Simulation summary

We ran GW (G0W0@PBE) on rock-salt NaCl [Fm-3m] and found that its theoretical band gap is 8.16 eV. When NaCl (Fm-3m) is measured, the band gap is 8.5 eV.

When ordered TiSi₀.₆₂₅Ge₀.₃₇₅ [Cm, monoclinic] (at 8 GPa) is calculated with DFT (LDA), the density of states within about 0.4 eV of the Fermi level is 0.561 states/eV per atom.

When Li₄TaCo₃O₈ [R3̄m, rhombohedral] is calculated with r2SCAN+rVV10 (remark: doubtful: the gap is so narrow that the bands may be crossed or inverted), the theoretical band gap is 0.07 eV.

When MnFe2Ni2 [P4/mmm] (-2.25% uniaxial strain along [001]) is calculated with DFT-PBE (remark: doubtful), the theoretical band gap is 0.00 eV.

When ordered Ge₀.₄Si₀.₆ [R3m, rhombohedral] is calculated with GFN1-xTB (tight binding), the theoretical smallest direct gap is 0.841 eV.

When BaSc₂Si₂O₈ [P3̄c1, trigonal] is calculated with DFT-PBE, the mean electron effective mass is 0.55 electron masses.

We ran DFT (LDA) on SbAlPAs [R3m, rhombohedral] and found that its formation energy is -0.04 eV per atom.

When Mg7MnAs4 [P-42m] (at 1 GPa) is calculated with DFT-PBE, the density of states within about 0.4 eV of the Fermi level is 0.496 states/eV per atom, the spin polarisation near the Fermi level is -28.35 % and the largest spin moment on one atom is 3.300 μB.

When AuI (gold(I) iodide) [P4₂/ncm, tetragonal] (+4.5% biaxial strain parallel to (001), zero out-of-plane strain) is calculated with PBE+D3(BJ), the energy relative to the unstrained cell is 11.50 meV/atom and the mean in-plane stress, positive in tension is 1.105 GPa.

We ran revPBE on K4ZnP2 [R-3m] (+0.5% biaxial strain in the (0001) plane) and found that its volume is 35.9 Å³ per atom. When unstrained K4ZnP2 (R-3m) is measured, the volume is 34.53 Å³/atom (diffraction).

We ran PET-OMat-S (machine-learned potential) on Zr₃Si₃N₈ [R3̄m, rhombohedral] (remark: without LO-TO splitting) and found that its highest zone-center phonon frequency is 823 cm⁻¹.

We ran DFT-r2SCAN on La₂FeScO₆ [P4/mmm, tetragonal] and found that its net magnetic moment is 0.41 μB per atom.

We ran DFT-PBEsol on LaYAl₂O₆ [I4̄2m, tetragonal] (at 12 GPa) and found that its change in volume is -5.081 %.

When ZrSiC2 [R3m] is calculated with DFT-r2SCAN, the formation energy is -0.11 eV per atom.

When Pb₂ZrSnO₆ [P4/mmm, tetragonal] (at 2.5 GPa) is calculated with DFT-PBE, the volume is 14.1 Å³ per atom.

We ran DFT-PBE on Mo₂Cr₂CN₃ [P3m1, trigonal] (remark: doubtful) and found that its volume is 9.2 Å³ per atom.

When ordered AlP₀.₂₅As₀.₇₅ [Cm, monoclinic] (-2.25% biaxial strain parallel to (001)) is calculated with GFN1-xTB (tight binding), the volume is 21.0 Å³ per atom.

When TaMoN₂ [Pmm2, orthorhombic] is calculated with DFT-PBE, the volume is 10.6 Å³ per atom.

We ran DFT (LDA) on K₂CdF₂Cl₂ [P4/mmm, tetragonal] and found that its formation energy is -2.44 eV per atom.

We ran DFT-r2SCAN on InLa [Pm-3m] (on the lattice of ThLa) and found that its density of states within about 0.2 eV of the Fermi level is 0.554 states/eV per atom, its mean Fermi velocity is 4.283 10⁵ m/s, its shear modulus (Hill average) is 17.37 GPa, its Young's modulus (Hill average) is 44.35 GPa, its elastic constant C11 is 44.39 GPa and its elastic constant C12 is 27.45 GPa.

When ordered W₀.₅Mo₀.₅S₁.₅Se₀.₅ [P3m1, trigonal] is calculated with GLLB-SC, the theoretical smallest direct gap is 0.947 eV.

When GdLaO₃ [P3m1, trigonal] is calculated with DFT-PBEsol, the net magnetic moment is 1.40 μB per atom.

When SiO₂ (silica) [C2/c, monoclinic] (-2.25% [100] uniaxial strain) is calculated with GLLB-SC (remark: doubtful), the hole mass (harmonic mean over directions) is 3.450 m_e.

When In (indium) [Im3̄m, cubic] is calculated with revPBE+SOC, the theoretical band gap is 0.00 eV. When In (I4/mmm) is measured, the band gap is 0 eV (a metal, no gap).

We ran DFT-PBEsol on Cu₃PSb [P6̄m2, hexagonal] and found that its formation energy is 0.20 eV per atom.

When ordered Ta₀.₇₅Nb₀.₂₅S₂ [Pmm2, orthorhombic] (-1% biaxial strain parallel to (010)) is calculated with PBE+D3(BJ), the longest distance from Ta to its first shell of neighbours is 2.464 Å and the strain normal to the (010) plane is 0.341 %.

When Zr₂GeO₆ [P3̄m1, trigonal] is calculated with rigid-ion Morse (force field), the lowest optical phonon at the zone centre (negative if imaginary) is -161.3 cm⁻¹.

We ran DFT-PBEsol on ordered Hf₀.₅Zr₀.₅SiSe₄ [Pmm2, orthorhombic] (at 7.5 GPa) and found that its density of states within about 0.4 eV of the Fermi level is 0.287 states/eV per atom.

We ran DFT-PBE on W (tungsten) and found that its density of states within about 0.2 eV of the Fermi level is 0.447 states/eV per atom, its mean Fermi velocity is 7.859 10⁵ m/s, its shear modulus (Hill average) is 148.9 GPa, its Young's modulus (Hill average) is 384.1 GPa, its elastic constant C11 is 513.8 GPa and its elastic constant C12 is 198.5 GPa. When it is measured, the shear modulus is 150 GPa, the Young's modulus is 400 GPa (bulk), the C11 is 523 GPa (cubic, single crystal, 298 K, adiabatic) and the C12 is 198 GPa (bcc).

We ran DFT-HSE06 on ordered Sr₀.₅Ca₀.₅NbO₃ [Fm3̄m, cubic] (at the lattice parameters of SrCaTi₂O₆) and found that its theoretical band gap is 0.00 eV.

We ran GW (G0W0@PBE) on ordered AlAs₀.₅Sb₀.₅ [P4̄m2, tetragonal] (+2% [110] uniaxial strain) and found that its theoretical smallest direct gap is 1.127 eV.

When AgAsSe2 [P4/mmm] is calculated with DFT-PBE, the density of states within about 0.2 eV of the Fermi level is 0.445 states/eV per atom.